DFT results

rVV10 gives C14N2H6SeS (P1, triclinic) (pressure: 6 GPa) (remark: doubtful: the cell isn't fully relaxed; without LO-TO splitting) a highest Γ-point phonon frequency of 3229 1/cm.
PET-OMat-S (machine-learned potential) predicts that Mn8V3CrIr4 (Pm-3m, cubic) (remark: without LO-TO splitting) has a highest Γ-point phonon frequency of 261 1/cm.
SevenNet-0 (machine-learned potential) predicts that Ir3AgCu4 (Cm) (remark: without LO-TO splitting) has a highest Γ-point phonon frequency of 247 1/cm.
hybrid DFT (HSE06) gives CaPt2ZnGa (P4/nmm, tetragonal) (remark: without LO-TO splitting) a highest Γ-point phonon frequency of 254 1/cm.
DFT (PBEsol) predicts that Fe5Sn (P4/mmm, tetragonal) (remark: without LO-TO splitting) has a highest Γ-point phonon frequency of 300 1/cm.
PET-OMat-S (machine-learned potential) predicts that Ni3Ag2Ga (Cmmm, orthorhombic) (remark: without LO-TO splitting) has a highest Γ-point phonon frequency of 264 1/cm.
DFT (r2SCAN) gives Ag2MgI4 (Cmmm, orthorhombic) (remark: without LO-TO splitting) a highest Γ-point phonon frequency of 218 1/cm.
rev-vdW-DF2 gives TiNAt (Pmmn, orthorhombic) (remark: without LO-TO splitting) a highest Γ-point phonon frequency of 593 1/cm.
PET-MAD-S 1.6+D3(BJ) (machine-learned potential) predicts that Cu8SF6 (R-3) (remark: doubtful: it relaxed to a cell whose proportions differ from the given one's by over 8%; without LO-TO splitting) has a highest Γ-point phonon frequency of 454 1/cm.
DFT (r2SCAN) gives PtGe3SSe3 (Cm) (remark: doubtful: it relaxed to a cell whose proportions differ from the given one's by over 8%; without LO-TO splitting) a highest Γ-point phonon frequency of 287 1/cm.
hybrid DFT (HSE06) predicts that CoNi3Al4 (P4/mmm, tetragonal) (remark: without LO-TO splitting) has a highest Γ-point phonon frequency of 374 1/cm.
DFT (PBEsol) gives Co2PtNiSi2 (P-4m2, tetragonal) (remark: without LO-TO splitting) a highest Γ-point phonon frequency of 433 1/cm.
DFT (PBEsol) gives Cd4Sn2STe5 (P3m1) (remark: without LO-TO splitting) a highest Γ-point phonon frequency of 180 1/cm.
PET-OMAD-S+D3(BJ) (machine-learned potential) gives C14H24Pb2 (C2/m, monoclinic) (remark: without LO-TO splitting) a highest Γ-point phonon frequency of 3097 1/cm.
r²SCAN+D3(BJ) gives CS2 (Pnma, orthorhombic) (pressure: 0.5 GPa) (remark: without LO-TO splitting) a highest Γ-point phonon frequency of 1568 1/cm. In experiments on CS2 (Cmce) at ambient pressure, the highest zone-centre phonon is 1530 cm⁻¹ (ATR infrared).
SevenNet-0 (machine-learned potential) predicts that Sr4PbSeI2 (P2/m, monoclinic) (remark: doubtful: it relaxed to a cell whose proportions differ from the given one's by over 8%; without LO-TO splitting) has a highest Γ-point phonon frequency of 116 1/cm.
DFT (LDA) gives CoCu3 (Cmmm) (remark: without LO-TO splitting) a highest Γ-point phonon frequency of 292 1/cm.
DFT (PBEsol) predicts that LuGe3 (Cmcm) (remark: without LO-TO splitting) has a highest Γ-point phonon frequency of 242 1/cm.
PET-OMAD-S (machine-learned potential) gives Rb3KIn4P4H4 (R3m, rhombohedral) (remark: without LO-TO splitting) a highest Γ-point phonon frequency of 1429 1/cm.
DFT (PBEsol) predicts that TaRh2B4 (Immm, orthorhombic) (remark: without LO-TO splitting) has a highest Γ-point phonon frequency of 757 1/cm.
MACE-MPA-0 (machine-learned potential) gives Cu2InMnSe4 (I-42m, tetragonal) (remark: without LO-TO splitting) a highest Γ-point phonon frequency of 215 1/cm.
hybrid DFT (HSE06) predicts that MgPd5Ag2 (I4/mmm, tetragonal) (remark: without LO-TO splitting) has a highest Γ-point phonon frequency of 242 1/cm.
DFT (PBEsol) predicts that BeZrIrAl (F-43m) (remark: without LO-TO splitting) has a highest Γ-point phonon frequency of 362 1/cm.
DFT (PBEsol) predicts that C15 ZrCo2 (Fd-3m) (remark: without LO-TO splitting) has a highest Γ-point phonon frequency of 311 1/cm.
MACE-MPA-0+D3(BJ) (machine-learned potential) gives AsCl3 (R-3, rhombohedral) (remark: without LO-TO splitting) a highest Γ-point phonon frequency of 390 1/cm.
DFT (PBEsol) predicts that Sc2FeZn4Ge2 (I4/mmm) (remark: without LO-TO splitting) has a highest Γ-point phonon frequency of 275 1/cm.
MACE-MPA-0 (machine-learned potential) predicts that PtAu4In (P-6m2) (remark: without LO-TO splitting) has a highest Γ-point phonon frequency of 151 1/cm.
CHGNet 0.3.0 (machine-learned potential) gives FeAlO4 (I41md, tetragonal) (remark: without LO-TO splitting) a highest Γ-point phonon frequency of 729 1/cm.
EAM (force field) gives Co3AgCu4 (P2/m, monoclinic) (remark: without LO-TO splitting) a highest Γ-point phonon frequency of 280 1/cm.
DFT (PBEsol) predicts that PuSi3 (Pm-3m, cubic) (remark: not the ground state; without LO-TO splitting) has a highest Γ-point phonon frequency of 298 1/cm.
MACE-MPA-0 (machine-learned potential) predicts that HfSeI2 (R3m, rhombohedral) (remark: without LO-TO splitting) has a highest Γ-point phonon frequency of 296 1/cm.
MACE-MPA-0 (machine-learned potential) gives Ti4Ir2Si3Ge (Amm2) (remark: without LO-TO splitting) a highest Γ-point phonon frequency of 397 1/cm.